Simulation summary

In experiments on ZrSiS (P4/nmm), the volume is 16.86 Å³/atom (diffraction). At the r²SCAN level, zirconium silicon sulfide (#129) shows an average volume per atom of 17.1 Å³ per atom.

According to r²SCAN+rVV10, W₃Te₄Se₂ (#15) has a net spin moment of 0.00 μB/atom.

At the r²SCAN level, ordered ZrNbSi₂SbSe₀.₇₅S₀.₂₅ (#99) shows an incompressibility of 93 GPa.

According to r²SCAN, a Cs₃WAsSe₃(001) slab (#62) has a surface energy per unit area of 0.18 J m⁻².